With rev-vdW-DF2, we obtain for BiRbGeS₄ (space group P2₁/c) an E_f of -0.69 eV atom⁻¹.

Calculations on triclinic WCuO₄ (structure relaxed at the r²SCAN level) with G0W0 from r2SCAN yield a calculated VBM–CBM gap of 2.57 eV. Measurements on WCuO4 (P-1) find a band gap of 2.3 eV (triclinic, wolframite-related, 300 K, optical absorption).